DFT results

- SrMoS4 [I41/a]: GGA-PBEsol volume 25.1 Å³/atom
- NaCl-type MgSe: r²SCAN volume 20.5 Å³/atom
- L21 HfAu2In: GGA-PBEsol volume 18.7 Å³/atom [observed: volume 17.28 Å³/atom (diffraction)]
- rock-salt TiN [Fm-3m]: r²SCAN volume 9.5 Å³/atom [observed: volume 9.49 Å³/atom (diffraction)]
- NaInSe2 [R-3m]: SevenNet-l3i5 (machine-learned potential) volume 24.8 Å³/atom [observed: volume 23.79 Å³/atom (diffraction)]
- cubic AlP: LDA volume 20.0 Å³/atom
- B1 CdO: r²SCAN volume 13.2 Å³/atom [observed: volume 12.95 Å³/atom (diffraction)]
- HfZrN2 [P-6m2]: WC volume 11.7 Å³/atom
- Si: r²SCAN volume 20.1 Å³/atom [observed: volume 20.02 Å³/atom (298 K, diffraction)]
- BiScAl2N4 [R-3m]: GGA-PBEsol volume 11.0 Å³/atom
- α-MgH2: GGA-PBE volume 10.2 Å³/atom [observed: volume 10.27 Å³/atom (diffraction)]
- BeZnS2 [P-4m2]: MACE-MPA-0 (machine-learned potential) volume 17.2 Å³/atom